Computed values

According to DFT-PBEsol, ordered In₀.₈Al₀.₂Sb₀.₆P₀.₄ [Cm] ((001) in-plane biaxial strain of -0.5%) (remark: without LO-TO splitting) has a highest phonon wavenumber at q = 0 (without LO–TO splitting) of 406 cm^-1.
At the DFT-PBEsol level, cinnabar CdTe [P3121] (remark: without LO-TO splitting) shows a highest phonon wavenumber at q = 0 (without LO–TO splitting) of 170 cm^-1. Experiment gives CdTe (F-43m) a highest zone-centre phonon of 141 cm⁻¹ (Raman scattering).
At the DFT-PBEsol level, ZnCaP [C2/m] (+1% [010] uniaxial strain) (remark: without LO-TO splitting) shows a highest phonon wavenumber at q = 0 (without LO–TO splitting) of 287 cm^-1.
At the DFT-r2SCAN level, pyrite-type tin dioxide [Pa3̄] (+1% uniaxial deformation along [111], cell otherwise fixed) (remark: without LO-TO splitting) shows a highest phonon wavenumber at q = 0 (without LO–TO splitting) of 647 cm^-1. As measured, unstrained SnO2 (rutile (cassiterite), P42/mnm) has a highest zone-centre phonon of 773 cm⁻¹ (Raman).
At the DFT-r2SCAN level, TlRb₂NaF₆ [R3̄] ((0001) in-plane biaxial strain of -2.25%) (remark: without LO-TO splitting) shows a highest phonon wavenumber at q = 0 (without LO–TO splitting) of 502 cm^-1.
According to DFT-r2SCAN, AlHg₂AgTe₄ [I4̄2m] (remark: without LO-TO splitting) has a highest phonon wavenumber at q = 0 (without LO–TO splitting) of 295 cm^-1.
According to DFT-PBEsol, ordered Ta₀.₅Nb₀.₅MoC [P3m1] (remark: without LO-TO splitting) has a highest phonon wavenumber at q = 0 (without LO–TO splitting) of 665 cm^-1.
At the DFT-HSE06 level, PtPd2 [P-3m1] (+3% biaxial strain in the (0001) plane) (remark: without LO-TO splitting) shows a highest phonon wavenumber at q = 0 (without LO–TO splitting) of 194 cm^-1.
At the MACE-MPA-0 (machine-learned potential) level, AgY₂Cd [P4/mmm] ((001) in-plane biaxial strain of +2.4%) (remark: without LO-TO splitting) shows a highest phonon wavenumber at q = 0 (without LO–TO splitting) of 122 cm^-1.
At the CHGNet 0.3.0 (machine-learned potential) level, Ag₇Ir [Fm3̄m] ((001) in-plane biaxial strain of +3%) (remark: without LO-TO splitting) shows a highest phonon wavenumber at q = 0 (without LO–TO splitting) of 167 cm^-1.
According to DFT-PBEsol, PdPtNi₂V₂ [Pmm2] ((100) biaxial strain, ε∥ = -1.5%, ε⊥ = 0) (remark: without LO-TO splitting) has a highest phonon wavenumber at q = 0 (without LO–TO splitting) of 293 cm^-1.
According to r2SCAN+D3(BJ), ordered Bi₂Te₁.₅S₁.₅ [Pmn2₁] (shear strain of +0.75% between the [010] and [100] directions) (remark: without LO-TO splitting) has a highest phonon wavenumber at q = 0 (without LO–TO splitting) of 280 cm^-1.
At the GFN1-xTB (tight binding) level, Ga3BP4 [Pmm2] (remark: without LO-TO splitting) shows a highest phonon wavenumber at q = 0 (without LO–TO splitting) of 551 cm^-1.
According to PET-MAD-S 1.6 (machine-learned potential), ZnW₂Se₄ [Fd3̄m] (remark: without LO-TO splitting) has a highest phonon wavenumber at q = 0 (without LO–TO splitting) of 277 cm^-1.
At the DFT-HSE06 level, Al₂Ag₂Mg [C2/m] (at a pressure of 1.5 GPa) (remark: without LO-TO splitting) shows a highest phonon wavenumber at q = 0 (without LO–TO splitting) of 334 cm^-1.
At the PET-OMat-S (machine-learned potential) level, CuCo5 [P-62m] (remark: without LO-TO splitting) shows a highest phonon wavenumber at q = 0 (without LO–TO splitting) of 275 cm^-1.